According to PBEsol, Sc$_{3}$Ga$_{2}$AlN$_{6}$ (C2/m, No. 12) has an atomic volume of 10 Å3/atom.

At the r²SCAN level, Nb$_{2}$CB (R$\bar{3}$m, No. 166) shows an atomic volume of 12 Å3/atom.

At the PET-OMat-S (machine-learned potential) level, WMoGeSi$_{3}$ (Amm2, No. 38) ((100) biaxial strain, ε = -0.5%) shows an atomic volume of 14 Å3/atom.

According to PBE, Si$_{3}$C (P2$_{1}$/m, No. 11) has an atomic volume of 16 Å3/atom.

According to PET-OMAD-S (machine-learned potential), Ag$_{5}$CuSn$_{2}$ (Pmm2, No. 25) has an atomic volume of 17 Å3/atom.

According to PBEsol, In$_{3}$BAs$_{3}$Bi (Amm2, No. 38) has an atomic volume of 23 Å3/atom.

According to rev-vdW-DF2, WMoS$_{2}$Te$_{2}$ (P3m1, No. 156) (uniaxially strained by +1.6% along [1$\bar{1}$00]) has an atomic volume of 22 Å3/atom.

According to rigid-ion Morse (force field), MgZnO$_{2}$ (Pm, No. 6) ((001) biaxial strain, ε = +0.5%) has an atomic volume of 9 Å3/atom.

According to PBE, CsRbCu2Hf2N4 (I-42m) (+1% biaxial strain in the (001) plane) has an atomic volume of 20 Å3/atom.

At the PET-MAD-S 1.6 (machine-learned potential) level, wurtzite GaAs (P6$_{3}$mc, No. 186) (uniaxially strained by -1.5% along [11$\bar{2}$0]) shows an atomic volume of 23 Å3/atom. Measurements on unstrained GaAs (F-43m) find a volume of 22.59 Å³/atom (diffraction).

At the r²SCAN level, Ca2ZnO2Cl2 (I4/mmm) (at 15 GPa) shows an atomic volume of 14 Å3/atom.

According to LDA, In$_{2}$AlN$_{3}$ (P$\bar{3}$m1, No. 164) (external pressure of 8 GPa) has an atomic volume of 10 Å3/atom.

According to vdW-DF-cx, CaF2-type PtGa$_{2}$ ((001) biaxial strain, ε = +1.6%) has an atomic volume of 18 Å3/atom. Experiment gives unstrained PtGa2 (Fm-3m) a volume of 17.21 Å³/atom (diffraction).

At the PET-OMAD-S (machine-learned potential) level, GeSiO$_{4}$ (P$\bar{6}$m2, No. 187) (external pressure of 2 GPa) shows an atomic volume of 19 Å3/atom.

At the PBEsol level, BaPbTi$_{2}$O$_{6}$ (P4/mmm, No. 123) ((110) biaxial strain, ε = +1%) shows an atomic volume of 12 Å3/atom.

At the PBE level, fluorite MgF$_{2}$ (Fm$\bar{3}$m, No. 225) shows an atomic volume of 10 Å3/atom. Experimentally, MgF2 (P42/mnm) has a volume of 10.87 Å³/atom (diffraction).

At the PBEsol level, chalcopyrite CuInTe$_{2}$ ((100) biaxial strain, ε = +0.75%) shows an atomic volume of 30 Å3/atom. As measured, unstrained CuInTe2 (I-42d) has a volume of 29.33 Å³/atom (diffraction).

At the PET-OMat-S+D3(BJ) (machine-learned potential) level, HfSnS$_{2}$Se$_{2}$ (P2/m, No. 10) ((100) biaxial strain, ε = -1.5%) shows an atomic volume of 23 Å3/atom.

At the LDA level, Ge$_{7}$C (C2/m, No. 12) ((001) biaxial strain, ε = +2.25%) shows an atomic volume of 20 Å3/atom.

At the CHGNet 0.3.0 (machine-learned potential) level, zincblende BP (uniaxially strained by -1% along [110]) shows an atomic volume of 12 Å3/atom. Experiment gives unstrained BP (F-43m) a volume of 11.77 Å³/atom (diffraction).

According to Stillinger-Weber (force field), Hg$_{2}$SeTe (R3m, No. 160) has an atomic volume of 31 Å3/atom.

At the CHGNet 0.3.0 (machine-learned potential) level, KLiO8I2 (R-3m) shows an atomic volume of 17 Å3/atom.

According to r²SCAN, Sc$_{6}$Lu$_{2}$CN (Fm$\bar{3}$m, No. 225) has an atomic volume of 20 Å3/atom.

At the SevenNet-l3i5 (machine-learned potential) level, GeSi2O6 (C2) (+3% biaxial strain in the (001) plane) shows an atomic volume of 14 Å3/atom.

According to GFN1-xTB (tight binding), Ga$_{3}$AlN$_{4}$ (P3m1, No. 156) ((10$\bar{1}$0) biaxial strain, ε = +1.2%) has an atomic volume of 13 Å3/atom.

At the PET-OMAD-S (machine-learned potential) level, Ti3CN2 (C2/m) (C2/m order) shows an atomic volume of 9 Å3/atom.

At the r2SCAN+rVV10 level, rocksalt CsF (Fm$\bar{3}$m, No. 225) (external pressure of 1 GPa) shows an atomic volume of 26 Å3/atom. In the lab, CsF (Fm-3m) at ambient pressure shows a volume of 27.11 Å³/atom (diffraction).

At the LDA level, In$_{2}$Al$_{5}$As$_{5}$Sb$_{2}$ (R3m, No. 160) shows an atomic volume of 26 Å3/atom.

According to PET-OMAD-S+D3(BJ) (machine-learned potential), Hf$_{3}$Se$_{2}$S$_{4}$ (P$\bar{1}$, No. 2) has an atomic volume of 21 Å3/atom.

At the GFN1-xTB (tight binding) level, W$_{2}$MoReS$_{8}$ (P3m1, No. 156) (remark: doubtful: it relaxed to a cell whose proportions differ from the given one's by over 8%) shows an atomic volume of 17 Å3/atom.

At the r²SCAN level, TaSiC$_{2}$ (P3m1, No. 156) shows an atomic volume of 12 Å3/atom.

At the LAK level, B1 InN shows an atomic volume of 13 Å3/atom. Experiment gives InN (P63mc) a volume of 15.39 Å³/atom (diffraction).